Simulation summary

With DFT-r2SCAN, we obtain for tungsten at the coincidence-lattice interface of ruthenium (0001) with the nitrogen-terminated (111) face of TiN (1.01 nm² of interface per solute atom, surface cell ratio 16:13, relative rotation 13.9°, residual TiN strain 0.3% / 0.3%) (remark: not checked against measurements; an idealized interface, with no sites tried inside the TiN) a lowest segregation energy, referenced to a substitutional site in bulk Ru (negative values favour segregation) of -0.87 eV.

Calculations on a pair made of C substituting for O and the H interstitial in α-alumina (C1-symmetric defect with net charge +3) with RPBE at r2SCAN's lattice yield a C-H bond distance at the defect site of 1.072 Å.

Calculations on B$_2$H$_6$ adsorbed on a bare AlN(10$\bar{1}$0) slab (associative (non-dissociative) adsorption at 1.08 nm⁻²) with HSE06-D3//r2SCAN+rVV10 (remark: not checked against measurements; at best metastable, as a reacted form is lower in r2SCAN+rVV10) yield a binding energy to the surface (negative if bound) of -0.97 eV.

Calculations on wet-chemical scission of the hafnium silicate model compound Si(OH)$_3$–OHf(OH)$_3$ at its Si–O linkage by F⁻ in aqueous medium (with 3 extra explicit water molecules and 1 M etchant, via an associative route) with r2SCAN-D4/SMD//B3LYP-D4 (remark: this method missed its lab check; includes the metal's uptake of water; the metal may hold too few waters; forms with a further bridge, which can be much lower, were left out) yield a Gibbs free energy of the reactant complex relative to the separated reactants at 25 °C of -53.4 kJ/mol, a free energy of the Si–F bond-forming transition state TS1 relative to the isolated reactants at 25 °C of 13.6 kJ/mol, a free energy of the adduct intermediate relative to the isolated reactants at 25 °C of -19.6 kJ/mol, a Gibbs energy of the Si–O cleavage transition state (TS2) at 25 °C measured from the reactants at infinite separation of -4.8 kJ/mol and a product-complex free energy at 25 °C, referenced to the free reactants of -31.4 kJ/mol.

With PBEsol on HSE06 geometries, we obtain for interstitial Au in monoclinic HfO2 [P21/c] (charge +2, spin 1/2, about Ci symmetry, nucleus: O with 1 Au at 2.10 Å and 3 Hf at 2.18 to 2.21 Å, 2.1 Å from the atom with the most spin, mean of 2 alike) (remark: this charge is never the stable one) an isotropic hyperfine interaction with the oxygen-17 nucleus of -43.5 MHz, an anisotropic ¹⁷O hyperfine coupling constant b (A∥ = a + 2b) of -22.5 MHz, a quadrupolar coupling constant χ of oxygen-17 of -5.10 MHz and a Voronoi atomic spin population ρ of 0.137 electrons.

With RPBE at r2SCAN's lattice, we obtain for Al on Si's site next to interstitial H in β-Si3N4 [P63/m] (charge 0, C1 symmetry) a H-N bond distance at the defect site of 1.069 Å and a H···N distance from the defect H atom to the nearest acceptor it points toward of 1.667 Å.

With PBE0-D3(BJ)//ωB97X-D3(BJ), we obtain for the gas-phase dissociative electron attachment e⁻ + SbH2(NEtMe) → SbH2 + NEtMe⁻ (remark: not checked against measurements) a thermodynamic energy threshold E$_{thr}$ at 0 K of 1.41 eV.

With transition-state theory on rev-vdW-DF2//r2SCAN+rVV10, we obtain for the reaction In (second layer) + Ge (top layer) → In (top layer) + Ge (second layer) (direct exchange between the top two layers; the two bonded atoms swap places directly, with no adatom or vacancy to help) on clean Si(001)-2×1 whose outermost atomic layer is Ge (in-plane supercell area 2.36 nm²) (remark: not checked against measurements) a log k (base 10, s⁻¹), 400 °C of 8.0, a log k (base 10, s⁻¹), 600 °C of 9.1, a log k (base 10, s⁻¹), 800 °C of 9.8 and a log k (base 10, s⁻¹), 1000 °C of 10.3.

With r2SCAN with spin–orbit coupling + Boltzmann transport with a constant mean free path, we obtain for CoAs2 [Pnnm] (r2SCAN structure, axes c < a < b) (remark: the same calculation in r2SCAN missed its lab check; a component's sign depends on the scattering that is assumed; so anisotropic that a polycrystal's value can lie far from the mean) a normal Hall coefficient at 295 K (low field along a, negative for n-type conduction) of 0.252 ×10⁻¹⁰ m³/C, an ordinary Hall coefficient for B ∥ b and ω$_{cτ}$ ≪ 1 at 295 K (R$_H$ < 0 for electrons) of 0.034 ×10⁻¹⁰ m³/C, a 295 K low-field ordinary Hall coefficient (B along c, electrons negative, holes positive) of -1.50 ×10⁻¹⁰ m³/C and a 295 K ordinary Hall coeff. (low field, avg. over directions, − for electrons, + for holes) of -0.404 ×10⁻¹⁰ m³/C.

Calculations on bis(ethylbenzene)molybdenum adsorbed on amorphous Ta$_2$O$_5$ surface with an OH density of 4.7 nm⁻² (in-plane cell area 1.27 nm²) with r2SCAN+rVV10 (remark: crowded by its periodic images; one patch of a glass that a learned potential made; the slab has a lower form) yield a d(Mo_ads–H_surf), shortest of 2.64 Å and a total Bader charge of the adsorbed molecule of 0.11 e.

Calculations on a C atom (in C7H13N2Zr; bonded to 3 H and N; one of 2 alike) of the adsorbed product of the step O-Zr(C5H5)(NMe2)2* + NH3 → O-Zr(C5H5)(NH2)(NMe2)* + HNMe2 (earlier: ZrCp(NMe2)3 binds at O-H and loses NMe2 as HNMe2) on (101) face of alpha-cristobalite SiO$_2$ carrying 4.9 hydroxyls per square nanometre as single silanols (at a coverage of 0.61/nm²) with PBEsol ΔSCF on r2SCAN+rVV10 geometries (remark: not checked against measurements; the product may have lower forms) yield a ΔE$_B$(C 1s) vs. gas-phase CpZr[N(CH3)2]3 (C bonded to 3 H and N) of 0.38 eV.

Calculations on monoclinic (P21/c) Hf0.5Zr0.5O2 with Sn on 6.25% of the cation sites (stress-free, one quasi-random Hf15Zr15Sn2O64 cell) with DFT (LDA) yield a ⟨ε^S⟩, static relative permittivity of 18.3, a lowest principal static κ at fixed strain of 15.0, an intermediate principal static dielectric constant at constant strain of 18.9 and a largest principal static dielectric constant at fixed strain of 20.8.

Calculations on an O atom (neighbours Ga at 1.84 Å (which has 3 O), Ga at 1.98 Å (5 O), Zn at 1.98 Å (4 O); 2.78 Å from the defect) at an O vacancy holding one H (charge 0; as H on metal; the missing O was bonded to 2 Ga and 1 Zn; nearest metals Ga at 1.6 Å, Ga at 2.0 Å, Zn at 2.2 Å, Ga at 3.3 Å and Ga at 3.5 Å) in gallium zinc oxide (amorphous, 1 Ga per 1 Zn) with DFT-r2SCAN (remark: not checked against measurements; a learned potential made the glass; it may ionize in a larger cell; this form is never the stable one in HSE06) yield an isotropic ¹⁷O hyperfine constant a$_{iso}$ of -74.0 MHz, a ¹⁷O hyperfine coupling A$_{xx}$ (smallest-magnitude principal value) of -62.0 MHz, a principal ¹⁷O hyperfine coupling constant of intermediate magnitude of -63.0 MHz and a principal value of A(¹⁷O) with the largest magnitude of -99.0 MHz.

Calculations on vapor-phase Co(SiCl$_3$)(CO)$_3$ splitting into neutral Co(SiCl$_3$)(CO)$_2$ and CO fragments with r2SCAN-D4//ωB97X-D3(BJ) (remark: not checked against measurements; the double hybrid and the other functionals disagree; a ground state's spin is unsure) yield a bond dissociation energy D_0 of 2.09 eV.

With CCSD(T)//ωB97X-D3(BJ), we obtain for the gas-phase dissociative electron attachment e⁻ + PFCl → PCl + F⁻ (remark: not checked against measurements) a thermodynamic energy threshold E$_{thr}$ at 0 K of 1.44 eV.

In experiments on BaSnO3 (Pm-3m), the band gap is 3.17 eV (cubic perovskite, single crystal, 5 K, optical absorption). Calculations on cubic BaSnO3 [Pm-3m] with G0W0@PBEsol on r2SCAN+rVV10 geometries (remark: not checked against measurements) yield a calculated band gap of 2.7 eV.

Calculations on an O atom (neighbours In at 2.05 Å (which has 6 O), In at 2.11 Å (6 O), In at 2.15 Å (6 O)) in amorphous In-Ga-Zn oxide (In:Ga:Zn = 4:1:1) (defect-free, quenched sample 4, 1 eV broadening, energy scale calibrated to ZnO's measured peak) with r2SCAN with half a core hole (remark: such values missed their lab check; a learned potential made the glass) yield an O K-edge absorption threshold (taken at a cross-section of 0.25 Mb) of 530.83 eV, a center of mass of the O K-edge XAS spectrum between 528 and 548 eV of 538.40 eV, a 1st peak energy in O K-XANES (of 4 peaks) of 533.6 eV, an O K-edge absorption peak energy (2nd of 4 peaks) of 537.4 eV, an energy of the 3rd of 4 absorption maxima at the oxygen K edge of 539.6 eV and an O K-edge NEXAFS peak position (4th of 4) of 542.4 eV.

With DFT-r2SCAN, we obtain for Cl diffusion along the Σ3 (112)[1-10] symmetric tilt grain boundary in bcc Mo (remark: this method missed its lab check) an activation energy for migration of the Cl interstitial or interstitialcy along [1$\bar{1}$0] of 1.14 eV and an activation energy for migration of the Cl interstitial or interstitialcy along [11$\bar{1}$] of 1.17 eV.

With ωB97X-D3(BJ), we obtain for gaseous ZrCp2Me2⁻ (doublet, anion of: bis(cyclopentadienyl)dimethylzirconium) a minimum center–ligand bond length r(Zr–C) of 2.353 Å, a longest center-to-ligand Zr–C distance of 2.561 Å, a C–Zr–C angle of 82 °, a ∠(C–Zr–Cp)_min of 105 °, a θ$_{max}$(C–Zr–Cp) of 107 ° and a centroid–Zr–centroid angle of the Cp rings of 136 °.

Calculations on Zn–Cl bond scission of ZnCl* to Zn* + Cl* over Ru(0001) with rev-vdW-DF2 (remark: this method puts whole depositions too far uphill) yield an energy change of the surface reaction, each species adsorbed on its own of -0.64 eV.

With ωB97M-V//PBE0-D3(BJ), we obtain for the gas-phase reaction HfCl3Br → HfCl3 + Br (remark: not checked against measurements) a BDE at 298 K of 424.6 kJ/mol, a ΔG$_r$ at 298 K and 1 bar of 385 kJ/mol, a ΔG$_r$ at 500 K and 1 bar of 358 kJ/mol and a ΔG$_r$ at 700 K and 1 bar of 331 kJ/mol.

With r2SCAN+rVV10, we obtain for free-standing single layer of 1T-HfSe$_2$ with one adsorbed chlorine atom (remark: such values missed their lab check) a (+/−) transition level above the valence band of 0.07 eV, a (+/−) transition level below the conduction band of 0.88 eV and a (+1/-1) charge transition level relative to the vacuum level of -5.83 eV.

Calculations on the reaction Hf(NMe2)4 → C8H23HfN4* + H* (by C-H scission; Hf(NMe2)4 = tetrakis(dimethylamido)hafnium) at a full inhibitor layer of bis(dimethylamino)dimethylsilane (bound by SiMe2(NMe2)2 → SiC6H17N2* + ½ H2; 1.2 per nm²), less one molecule per cell, on clean Pt(111) surface (in-plane cell area 1.67 nm²) with r2SCAN+rVV10 yield a net Bader charge of the reacting C atom at the TS of 0.24 e and a net Bader charge of the reacting H atom at the TS of 0.07 e.

With rev-vdW-DF2, we obtain for the reaction Rh(acac)(CO)2* + O* → Rh(CH3C(O)CHC(CH2)O)(CO)2* + OH* on Rh(111) precovered with 7.6 O per nm² (1.57 nm² cell, acac: acetylacetonate) (remark: this method missed its lab check on clean surfaces' barriers; the layer rearranges into a higher form than its reference, and a lower one may exist; the search may have missed a lower arrangement of the layer; the clean surface's cell may differ in width) a transition-state destabilization relative to the clean surface, both energies referenced to the gas (positive = less stable) of 2.63 eV.

Calculations on an O atom (bonded to 3 In and 1 Ga at 1.93 to 2.43 Å) in amorphous In-Ga oxide (In:Ga = 1:1) (defect-free, quenched sample 2) with HSE06 on r2SCAN geometries (remark: such values missed their lab check; a learned potential made the glass) yield a ¹⁷O quadrupolar coupling constant C_Q of -4.24 MHz.

Calculations on the dissociation of [TaF$_4$(OH)$_2$]⁻ into [TaOF$_4$(OH)]²⁻ and H⁺ in water with ωB97M-V/SMD//B3LYP-D4 with 12 explicit outer waters (remark: this method missed its lab check; the method's mean absolute error on like measurements is 1.6 log units) yield an acid dissociation constant (pKa) at 25 °C of 4.8 and a standard Gibbs free energy change for the reaction at 25 °C of 27.2 kJ/mol.

With rev-vdW-DF2, we obtain for the reaction Ni(CO)* → Ni* + CO* on Ni/Si-terminated NiSi(111) (remark: this method missed its lab check) a reaction barrier measured from the adsorbed reactant of 1.33 eV.

With DFT-PBEsol, we obtain for P21/c ZrO$_2$ (lattice-matched to the polar phase's (101) plane under +2% biaxial strain, in its own preferred orientation by energy) (remark: not checked against measurements) a shortest pseudocubic lattice parameter of 5.021 Å, a second-longest pseudocubic lattice parameter of 5.113 Å and a longest pseudocubic axis of 5.152 Å.

Calculations on the reaction nPrCOOH → C4H7O2* + H* (by O-H scission, with the H going to the surface's N; nPrCOOH = butanoic acid) on bare TiN(100) (1.16 nm² cell) with r2SCAN+rVV10 (remark: this method missed its lab check on barriers; the saddle may be that of another motion) yield an activation barrier from the adsorbed state of 0.02 eV, a transition-state energy referenced to the reactants at infinite separation of -1.32 eV and a largest local barrier along the path, from an on-path minimum of 0.63 eV.

Calculations on the etch step (*Si)GeBr3 + H2O(g) → *SiH + GeBr3(OH)(g) (H2O breaking the last Ge-Si back bond) on H-covered Si(111) with one adatom bound to each topmost Si (A$_{cell}$ = 1.15 nm²) with transition-state theory on rev-vdW-DF2//r2SCAN+rVV10 (remark: r2SCAN+rVV10 missed its lab check on barriers) yield a log10 of the reaction rate per free site in s⁻¹ from the gas phase at 1 Torr and 25 °C of -30.5, a log10 of the reaction rate per free site in s⁻¹ from the gas phase at 1 Torr and 250 °C of -16.3, a log10 of the reaction rate per free site in s⁻¹ from the gas phase at 1 Torr and 600 °C of -8.6, a log base 10 of the per-second reaction rate constant of the adsorbed species at 25 °C of -24.9 and a log base 10 of the per-second reaction rate constant of the adsorbed species at 250 °C of -9.5.

Calculations on a pair made of Al substituting for Ga and a Ga vacancy in IGZO [P2/m] (row-ordered Ga/Zn, charge state -3) with DFT-r2SCAN yield a Bader atomic charge at a single O site (distance to defect centre: 3.1 Å) of -1.29 e, a Bader atomic charge at a single O site (distance to defect centre: 3.4 Å) of -1.44 e, a Bader atomic charge at a single Ga site (distance to defect centre: 3.4 Å) of 1.92 e, a Bader atomic charge at a single Ga site (distance to defect centre: 3.5 Å) of 1.91 e, a Bader atomic charge at a single O site (distance to defect centre: 3.7 Å) of -1.27 e and a Bader atomic charge at a single Zn site (distance to defect centre: 4.2 Å) of 1.34 e.

With r2SCAN-D4/SMD//B3LYP-D4, we obtain for water-induced Sn–O bond scission in aqueous Sn(OH)$_3$-OSn(OH)$_3$ (a molecular model of SnO$_2$) (1 further explicit water, in pure water, hydrolysis) (remark: this method missed its lab check; includes the metal's uptake of water; the metal may hold too few waters; forms with a further bridge, which can be much lower, were left out) a Gibbs free energy of the reactant complex relative to the separated reactants at 25 °C of -45.2 kJ/mol, a Gibbs free energy of activation for Sn–O bond cleavage at 25 °C relative to the separated reactants of -11.8 kJ/mol and a product-complex free energy at 25 °C, referenced to the free reactants of -13.2 kJ/mol.